Computed values

PET-MAD-S 1.6+D3(BJ) (machine-learned potential) predicts that trigonal Al1 As1 P1 Tl1 (space group P3m1) has a volume of 24.8 Å³/atom. MACE-MPA-0 (machine-learned potential) predicts that tetragonal Co7 Cu1 (space group P4/mmm) (-1.5% isotropic strain within the (001) plane) has a volume of 10.9 Å³/atom. SevenNet-l3i5 (machine-learned potential) gives LaNbO4 (space group P-4m2) a volume of 12.9 Å³/atom. As measured, LaNbO4 (C2/c) has a volume of 13.85 Å³/atom (diffraction). DFT-PBEsol gives Cu2SeSO8 (space group Amm2) a volume of 11.5 Å³/atom. PBE+D3(BJ) predicts that Cs5RbI6 (space group P-3m1) has a volume of 56.1 Å³/atom. DFT-PBE predicts that In4CN3 (space group Pm-3m) has a volume of 13.6 Å³/atom. MACE-MPA-0 (machine-learned potential) gives orthorhombic Al1 Au1 Hf2 O6 (space group Pmm2) (at 5 GPa) a volume of 13.2 Å³/atom. MACE-MPA-0+D3(BJ) (machine-learned potential) gives bct carbon (space group I4/mmm) a volume of 5.9 Å³/atom. Measurements on C (Fd-3m) find a volume of 5.67 Å³/atom (323 K, diffraction). DFT-PBE predicts that orthorhombic chromium diantimonide (space group Fdd2) (+3% isotropic strain within the (010) plane) has a volume of 24.1 Å³/atom. Experimentally, unstrained CrSb2 (Pnnm) has a volume of 22.59 Å³/atom (diffraction). MACE-MPA-0 (machine-learned potential) predicts that tetragonal In1 N4 Sc1 Y2 (space group I-4m2) has a volume of 13.5 Å³/atom. MACE-MPA-0 (machine-learned potential) gives orthorhombic Al1 Au1 P2 Pt10 (space group Pmmm) (+1.5% isotropic strain within the (001) plane) a volume of 15.7 Å³/atom. DFT-PBEsol gives hexagonal cadmium sulphide (space group P63/mmc) (uniaxial strain ε = +2% along [11-20]) a volume of 20.2 Å³/atom. As measured, unstrained CdS (F-43m) has a volume of 24.81 Å³/atom (diffraction). DFT-PBEsol gives rhombohedral Li1 Se2 V1 (space group R-3m) (at 6 GPa) a volume of 16.4 Å³/atom. DFT-PBEsol predicts that tetragonal strontium stannate (uniaxial strain ε = +0.75% along [001]) has a volume of 13.3 Å³/atom. Measurements on unstrained SrSnO3 (Pnma) find a volume of 13.13 Å³/atom (diffraction). PBE+U predicts that HgZnS2 (space group P3m1) (-2.4% biaxial strain in the (0001) plane) has a volume of 22.7 Å³/atom. bond-order (force field) predicts that zincblende gallium arsenide (space group F-43m) (+2% isotropic strain within the (110) plane) has a volume of 23.3 Å³/atom. Experimentally, unstrained GaAs (F-43m) has a volume of 22.59 Å³/atom (diffraction). rev-vdW-DF2 gives trigonal Ga1 In1 Se2 Te1 (space group P3m1) a volume of 25.5 Å³/atom. DFT-PBE predicts that hexagonal Ag1 Cl1 In1 P1 (space group P-6m2) has a volume of 26.5 Å³/atom. PBE+D3(BJ) gives HfZr2TaSe8 (space group C2/m) a volume of 23.3 Å³/atom. DFT-PBEsol gives orthorhombic ordered Ga0.75Al0.25As (space group Pmm2) a volume of 22.7 Å³/atom. PET-OMat-S (machine-learned potential) predicts that tetragonal Sm1 Y1 (space group P4/mmm) has a volume of 33.0 Å³/atom. DFT-PBE predicts that zincblende cadmium selenide (space group F-43m) (uniaxial strain ε = +1.5% along [001]) has a volume of 29.9 Å³/atom. Experimentally, unstrained CdSe (P63mc) has a volume of 28.05 Å³/atom (diffraction). GFN1-xTB (tight binding) predicts that wurtzite silicon carbide (uniaxial strain ε = -0.5% along [11-20]) has a volume of 11.3 Å³/atom. As measured, unstrained SiC (P63mc) has a volume of 10.34 Å³/atom (diffraction). DFT (r2SCAN) gives α-cesium lead triiodide (space group Pm-3m) a volume of 51.2 Å³/atom. When CsPbI3 (Pnma) is measured, the volume is 47.46 Å³/atom (295 K, diffraction).